Computed values

Experiment gives Ni3ZnN (Pm-3m) a = 3.756 Å (powder). GGA-PBEsol predicts that cubic antiperovskite Ni₃ZnN has a calculated density of 8.305 g cm⁻³, a nearest-neighbor distance averaged over all atoms of 2.009 Å, an a of 3.710 Å and a mean Zn-site bond distance (CN = 12) of 2.624 Å.
r²SCAN gives Al₂GaN₃ (space group I4/mmm) a calculated density of 5.309 g cm⁻³, a nearest-neighbor distance averaged over all atoms of 2.021 Å, an a of 2.901 Å, a unit-cell parameter c of 12.32 Å and a mean Al-site bond distance (CN = 6) of 2.046 Å.
Experimentally, ZnGa2Se4 (I-4) has a density of 5.21 g/cm³ (defect chalcopyrite, structure assignment uncertain). GGA-PBEsol predicts that defect chalcopyrite ZnGa₂Se₄ (remark: doubtful) has a calculated density of 5.252 g cm⁻³ and a nearest-neighbor distance averaged over all atoms of 2.427 Å.
In the lab, TiBr2 (CdI2 type, P-3m1) shows a density of 4.66 g/cm³ (X-ray diffraction). GGA-PBEsol gives TiBr₂ (space group Fm3̄m) a calculated density of 4.981 g cm⁻³, a nearest-neighbor distance averaged over all atoms of 2.822 Å, an a of 6.518 Å and a mean Br-site bond distance (CN = 4) of 2.822 Å.
GGA-PBEsol predicts that InSc2N3 (space group P3m1) has a calculated density of 4.667 g cm⁻³, a nearest-neighbor distance averaged over all atoms of 2.100 Å, an a of 3.471 Å, a unit-cell parameter c of 8.416 Å and a mean Sc-site bond distance (CN = 4) of 2.101 Å.
In the lab, unstrained AlSb (cubic, F-43m) shows a density of 4.26 g/cm³ (298 K). GGA-PBEsol gives AlSb (space group F-43m) (+1.5% biaxial strain in the (001) plane) a calculated density of 4.177 g cm⁻³, a nearest-neighbor distance averaged over all atoms of 2.679 Å, a d_min(Al–first shell) of 2.679 Å, a longest Al–X distance (X = first-shell neighbor) of 2.679 Å and an out-of-plane strain ε⊥ for the (001) orientation of -1.548 %.
GGA-PBEsol gives GaAl₃Sb₄ (space group P4̄m2) a calculated density of 4.539 g cm⁻³, a nearest-neighbor distance averaged over all atoms of 2.664 Å, an a of 4.358 Å, a unit-cell parameter c of 12.28 Å and a mean Sb-site bond distance (CN = 4) of 2.666 Å.
GGA-PBEsol gives LiAgIn₂Te₄ (space group I4̄) a calculated density of 5.432 g cm⁻³, a nearest-neighbor distance averaged over all atoms of 2.745 Å, an a of 6.422 Å, a unit-cell parameter c of 12.67 Å, an average bond length from Ag to its 4 closest atoms of 2.749 Å and an average bond length from Li to its 4 closest atoms of 2.722 Å.
GGA-PBEsol predicts that AlCu₃ (space group P6̄m2) has a calculated density of 7.387 g cm⁻³, a nearest-neighbor distance averaged over all atoms of 2.524 Å, an a of 2.646 Å, a unit-cell parameter c of 8.066 Å and a mean Al-site bond distance (CN = 12) of 2.594 Å.
GGA-PBEsol gives HfZrC (space group R3m) a calculated density of 9.545 g cm⁻³, a nearest-neighbor distance averaged over all atoms of 2.260 Å, an a of 3.277 Å, a unit-cell parameter c of 15.81 Å and a mean Zr-site bond distance (CN = 3) of 2.288 Å.
Experimentally, LiTaO3 (trigonal (3m), R3c) has a density of 7.46 g/cm³ (single crystal). GGA-PBEsol predicts that LiTaO₃ (space group P6₃22) has a calculated density of 8.025 g cm⁻³, a nearest-neighbor distance averaged over all atoms of 2.005 Å, an a of 4.971 Å, a unit-cell parameter c of 4.562 Å and a mean Ta-site bond distance (CN = 3) of 1.994 Å.
GGA-PBEsol predicts that VNb₂N₃ (space group P6̄m2) has a calculated density of 7.763 g cm⁻³, a nearest-neighbor distance averaged over all atoms of 2.148 Å, an a of 2.873 Å, a unit-cell parameter c of 8.339 Å and a mean V-site bond distance (CN = 6) of 2.098 Å.
GGA-PBEsol predicts that MoH₂ (space group Fm3̄m) has a calculated density of 7.804 g cm⁻³, a nearest-neighbor distance averaged over all atoms of 1.892 Å, an a of 4.369 Å and a mean Mo-site bond distance (CN = 8) of 1.892 Å.
Measurements on unstrained LaH2 (fcc, Fm-3m) find a density of 5.14 g/cm³. GGA-PBEsol predicts that fluorite-type LaH₂ (space group Fm3̄m) (+0.5% biaxial strain in the (001) plane) has a calculated density of 5.321 g cm⁻³, a nearest-neighbor distance averaged over all atoms of 2.426 Å, a d_min(La–first shell) of 2.426 Å, a longest La–X distance (X = first-shell neighbor) of 2.426 Å and an out-of-plane strain ε⊥ for the (001) orientation of -0.571 %.
In experiments on unstrained KMgF3 (perovskite, Pm-3m), the density is 3.151 g/cm³ (single crystal, 298 K, bulk density). GGA-PBEsol gives perovskite KMgF₃ (+1.6% biaxial strain in the (001) plane) a calculated density of 3.072 g cm⁻³, a nearest-neighbor distance averaged over all atoms of 2.169 Å, a d_min(Mg–first shell) of 1.979 Å, a longest Mg–X distance (X = first-shell neighbor) of 2.028 Å and an out-of-plane strain ε⊥ for the (001) orientation of -0.857 %.
In the lab, CuPd (Pm-3m) shows a = 2.99 Å (CsCl type). GGA-PBEsol predicts that CsCl-type CuPd has a calculated density of 10.87 g cm⁻³, a nearest-neighbor distance averaged over all atoms of 2.565 Å, an a of 2.962 Å and a mean Cu-site bond distance (CN = 8) of 2.565 Å.
GGA-PBEsol predicts that ZrVC₂ (space group P4/mmm) has a calculated density of 6.365 g cm⁻³, a nearest-neighbor distance averaged over all atoms of 2.190 Å, an a of 3.146 Å, a unit-cell parameter c of 4.379 Å and a mean Zr-site bond distance (CN = 6) of 2.213 Å.
Experiment gives CaMoO4 (powellite (scheelite type), I41/a) a density of 4.256 g/cm³ (298 K, X-ray density, X-ray diffraction). GGA-PBEsol gives CaMoO₄ (space group I4₁/amd) a calculated density of 3.749 g cm⁻³, a nearest-neighbor distance averaged over all atoms of 1.865 Å, an a of 7.348 Å, a unit-cell parameter c of 6.564 Å and a mean Mo-site bond distance (CN = 4) of 1.769 Å.
When CuPt (hongshiite, R-3m) is measured, the density is 15.75 g/cm³. GGA-PBEsol gives CuPt (space group P6̄m2) a calculated density of 15.96 g cm⁻³, a nearest-neighbor distance averaged over all atoms of 2.652 Å, an a of 2.688 Å, a unit-cell parameter c of 4.300 Å and a mean Cu-site bond distance (CN = 12) of 2.670 Å.
GGA-PBEsol gives Cd₂ZnSe₃ (space group I4̄m2) a calculated density of 5.571 g cm⁻³, a nearest-neighbor distance averaged over all atoms of 2.547 Å, an a of 4.183 Å, a unit-cell parameter c of 17.96 Å and a mean Se-site bond distance (CN = 4) of 2.574 Å.
When Ga2S3 (β) is measured, the density is 3.63 g/cm³ (300 K). GGA-PBEsol predicts that Ga₂S₃ (space group R3̄c) has a calculated density of 4.362 g cm⁻³, an a of 6.124 Å, a unit-cell parameter c of 16.57 Å and a mean Ga-site bond distance (CN = 6) of 2.455 Å.
In the lab, NiBiSe (P213) shows a = 6.214 Å. GGA-PBEsol predicts that NiBiSe (space group P2₁3) has a calculated density of 9.897 g cm⁻³, a nearest-neighbor distance averaged over all atoms of 2.509 Å, an a of 6.150 Å and a mean Ni-site bond distance (CN = 6) of 2.544 Å.
As measured, Ag (P63/mmc) has a = 2.93, c = 4.79 Å (diffraction). As measured, Ag (Fm-3m) has a density of 10.5 g/cm³ (pure). GGA-PBEsol predicts that hcp Ag (space group P63/mmc) has a calculated density of 10.76 g cm⁻³, a nearest-neighbor distance averaged over all atoms of 2.852 Å, an a of 2.852 Å, a unit-cell parameter c of 4.726 Å and a mean Ag-site bond distance (CN = 12) of 2.866 Å.
GGA-PBEsol predicts that Ta₂GeSi₃ (space group P4mm) has a calculated density of 9.725 g cm⁻³, a nearest-neighbor distance averaged over all atoms of 2.685 Å, an a of 3.280 Å, a unit-cell parameter c of 8.235 Å and a mean Ta-site bond distance (CN = 10) of 2.706 Å.
GGA-PBEsol predicts that BGaP₂ (space group P4̄m2) has a calculated density of 3.828 g cm⁻³, a nearest-neighbor distance averaged over all atoms of 2.102 Å, an a of 3.470 Å, a unit-cell parameter c of 5.131 Å and a mean B-site bond distance (CN = 4) of 2.040 Å.
Experimentally, CdAl2S4 (I-4) has a density of 3.06 g/cm³ (thiogallate) and a = 5.553 Å (tetragonal). GGA-PBEsol gives defect chalcopyrite CdAl2S4 (space group I-4) a calculated density of 3.162 g cm⁻³, an a of 5.522 Å and an average bond length from Al to its 4 closest atoms of 2.263 Å.
When AuIn2 (Fm-3m) is measured, the density is 10.3 g/cm³ and a = 6.515 Å (fluorite type). GGA-PBEsol gives blue gold (AuIn₂) a calculated density of 10.15 g cm⁻³, a nearest-neighbor distance averaged over all atoms of 2.830 Å, an a of 6.536 Å and a mean Au-site bond distance (CN = 8) of 2.830 Å.
When unstrained NbC (Fm-3m) is measured, the density is 7.8 g/cm³ (298 K). GGA-PBEsol gives rock-salt NbC (space group Fm3̄m) (-0.75% uniaxial strain along [001]) a calculated density of 7.950 g cm⁻³, a nearest-neighbor distance averaged over all atoms of 2.208 Å, a d_min(Nb–first shell) of 2.208 Å, a longest Nb–X distance (X = first-shell neighbor) of 2.227 Å and a mean transverse strain ε_trans of 0.114 %.
GGA-PBEsol gives Ir3Sn2S2 (space group R-3m) a calculated density of 11.72 g cm⁻³, a nearest-neighbor distance averaged over all atoms of 2.448 Å, an a of 5.685 Å, a unit-cell parameter c of 13.34 Å and a mean Ir-site bond distance (CN = 2) of 2.311 Å.
When SiO2 (I-42d) is measured, a = 5.07, c = 7.17 Å (β-cristobalite). When SiO2 (amorphous, fused quartz glass) is measured, the density is 2.2 g/cm³ (293 K). GGA-PBEsol predicts that beta-cristobalite SiO₂ (space group I4̄2d) has a calculated density of 2.166 g cm⁻³, a nearest-neighbor distance averaged over all atoms of 1.621 Å, a unit-cell parameter c of 7.353 Å and a min. NN distance for Si of 1.621 Å.
GGA-PBEsol gives Lu2ZrB6 (space group R-3m) a calculated density of 8.808 g cm⁻³, a nearest-neighbor distance averaged over all atoms of 2.075 Å, an a of 5.530 Å, a unit-cell parameter c of 10.81 Å, an average bond length from Lu to its 12 closest atoms of 2.579 Å and an average bond length from Zr to its 12 closest atoms of 2.574 Å.
GGA-PBEsol gives CdHg₃S₄ (space group P4̄3m) a calculated density of 6.897 g cm⁻³, a nearest-neighbor distance averaged over all atoms of 2.537 Å, an a of 5.875 Å, an average bond length from Hg to its 4 closest atoms of 2.549 Å and an average bond length from Cd to its 4 closest atoms of 2.530 Å.